r2SCAN+D3 run on rhombohedral S [R-3] finished: lattice constant a = 10.734 Å, lattice constant c = 4.196 Å; vs observed: a = 10.818, c = 4.28 Å
vdW-DF2 run on α-GaN finished: lattice constant a = 3.279 Å, lattice constant c = 5.359 Å; vs observed: a = 3.189, c = 5.185 Å (wurtzite, 298 K)
r2SCAN+D3 run on LiNiPO4 [Pnma] finished: lattice constant a = 9.959 Å, lattice constant b = 5.814 Å, lattice constant c = 4.652 Å; vs observed: a = 10.02 Å (olivine, orthorhombic Pnma, Pnma setting, on the paper's own axes)
PBE+D3 run on CaMgSi [Pnma] finished: lattice constant a = 7.353 Å, lattice constant b = 4.375 Å, lattice constant c = 8.173 Å; vs observed: a = 7.441, b = 4.41, c = 8.292 Å (100 K, diffraction, on the paper's own axes)
PBE+D3 run on CsSnI3 [Pnma] (remark: it relaxed far from the starting structure) finished: lattice constant a = 8.799 Å, lattice constant b = 12.346 Å, lattice constant c = 8.458 Å; vs observed: a = 10.35, b = 4.763, c = 17.684 Å (300 K, diffraction, on the paper's own axes)
DFT (LDA) run on chalcopyrite ZnSnAs2 finished: lattice constant a = 5.782 Å, lattice constant c = 11.618 Å; vs observed: a = 5.851, c = 11.704 Å (chalcopyrite, 298 K)
vdW-DF3-opt2 run on orthorhombic Al2W3O12 finished: lattice constant a = 12.604 Å, lattice constant b = 9.107 Å, lattice constant c = 9.186 Å
RPBE run on ThOS [P4/nmm] finished: lattice constant a = 4.001 Å, lattice constant c = 6.842 Å; vs observed: a = 3.973, c = 6.733 Å (PbFCl type, single crystal)
r2SCAN+D4 run on wurtzite BeO [P6_3mc] finished: lattice constant a = 2.683 Å, lattice constant c = 4.358 Å; vs observed: a = 2.69, c = 4.34 Å (bromellite, wurtzite type)
DFT (r2SCAN) run on Ni2Mo3O8 [P63mc] finished: lattice constant a = 5.727 Å, lattice constant c = 9.907 Å; vs observed: a = 5.747, c = 9.863 Å (15 K, neutron powder diffraction)
LAK run on Sn4As3 [R-3m] finished: lattice constant a = 4.202 Å, lattice constant c = 38.800 Å; vs observed: a = 4.09, c = 36.06 Å (laitakarite type)
SCAN run on NaLuS2 [R-3m] finished: lattice constant a = 3.867 Å, lattice constant c = 19.707 Å; vs observed: a = 3.885, c = 19.87 Å (α-NaFeO2 type, X-ray diffraction)
DFT (r2SCAN) run on Ba2YInTe5 [Cmc21] finished: lattice constant a = 4.573 Å, lattice constant b = 20.532 Å, lattice constant c = 14.333 Å; vs observed: a = 4.514, b = 20.087, c = 14.093 Å (153 K, diffraction, on the paper's own axes)
RPBE run on CeRu2Si2 [I4/mmm] finished: lattice constant a = 4.221 Å, lattice constant c = 9.774 Å; vs observed: a = 4.19, c = 9.78 Å
hybrid DFT (HSE06) run on CsCl-type LaAg [Pm-3m] finished: lattice constant a = 3.842 Å; vs observed: a = 3.815 Å (295 K)
DFT (r2SCAN) run on A15 V3Si [Pm-3n] finished: lattice constant a = 4.678 Å; vs observed: a = 4.712 Å
revPBE+D3 run on Zn2MoO4(TeO3) [P21] (remark: D3 may have made this false) finished: lattice constant a = 5.188 Å, lattice constant b = 8.395 Å, lattice constant c = 7.283 Å, cell angle β = 99.33 degrees
vdW-DF3-opt2 run on CaSnSiO5 [C2/c] finished: lattice constant a = 6.690 Å, lattice constant b = 8.950 Å, lattice constant c = 7.162 Å, cell angle β = 113.31 degrees; vs observed: a = 6.668 Å (X-ray diffraction, on the paper's own axes)
optB88-vdW run on chalcopyrite CuAlTe2 finished: lattice constant a = 6.089 Å, lattice constant c = 12.099 Å; vs observed: a = 5.964, c = 11.78 Å (chalcopyrite)
DFT (PBEsol) run on monazite-type SrSeO4 finished: lattice constant a = 6.851 Å, lattice constant b = 7.352 Å, lattice constant c = 8.631 Å, cell angle β = 126.76 degrees; vs observed: b = 7.34 Å (single crystal, single-crystal X-ray diffraction, on the paper's own axes)
BEEF-vdW run on HgSb4S8 [C2/c] finished: lattice constant a = 22.524 Å, lattice constant b = 4.231 Å, lattice constant c = 31.005 Å, cell angle β = 104.05 degrees
HSEsol run on KZn4(BO3)3 [P2/c] finished: lattice constant a = 6.889 Å, lattice constant b = 4.966 Å, lattice constant c = 12.519 Å, cell angle β = 93.47 degrees
B3LYP run on alpha-Ti3AlC2 finished: lattice constant a = 3.086 Å, lattice constant c = 18.607 Å; vs observed: a = 3.07, c = 18.57 Å (MAX phase)
PBE0 run on Magnéli phase V5O9 finished: lattice constant a = 5.496 Å, lattice constant b = 6.929 Å, lattice constant c = 8.413 Å, cell angle α = 70.81 degrees, cell angle β = 74.83 degrees, cell angle γ = 72.16 degrees; vs observed: a = 5.467, b = 7.007 Å (X-ray diffraction, on the paper's own axes)
RPBE run on alpha-Sn [Fd-3m] finished: lattice constant a = 6.732 Å; vs observed: a = 6.489 Å (α)
AM05 run on B2 IrAl finished: lattice constant a = 2.985 Å; vs observed: a = 2.985 Å (B2)
vdW-DF3-opt2 run on CsGeI3 [R3m] finished: lattice constant a = 8.317 Å, lattice constant c = 10.420 Å; vs observed: a = 8.358, c = 10.61 Å (293 K, diffraction)
hybrid DFT (HSE06) run on EuO [Fm-3m] finished: lattice constant a = 5.123 Å; vs observed: a = 5.144 Å (rock salt, 300 K)
DFT (LDA) run on Mn3B4 [Immm] finished: lattice constant a = 2.905 Å, lattice constant b = 2.891 Å, lattice constant c = 12.452 Å; vs observed: a = 2.96, b = 3.032, c = 12.86 Å (diffraction, on the paper's own axes)
BEEF-vdW run on trippkeite (CuAs2O4) finished: lattice constant a = 9.166 Å, lattice constant c = 5.688 Å; vs observed: a = 8.55 Å (trippkeite)
vdW-DF3-opt2 run on Sm4GaSbS9 [Aea2] finished: lattice constant a = 13.640 Å, lattice constant b = 13.948 Å, lattice constant c = 14.169 Å; vs observed: a = 13.64, b = 13.983, c = 14.166 Å (293 K, diffraction, on the paper's own axes)
revPBE run on Fe2Ge3 [P-4c2] finished: lattice constant a = 5.578 Å, lattice constant c = 9.050 Å; vs observed: a = 5.585, c = 8.94 Å